| crystal | symmetry | system | functional | V/N [Å³/atom] | experiment |
|---|---|---|---|---|---|
| RePt₃S₈ | C2/m, monoclinic | - | rVV10 | 19.2 | - |
| Ta₂Co | I4/mcm, tetragonal | +2% biaxial strain in the (110) plane | PBEsol | 15.3 | unstrained Ta2Co (I4/mcm): volume = 15.49 Å³/atom (diffraction) |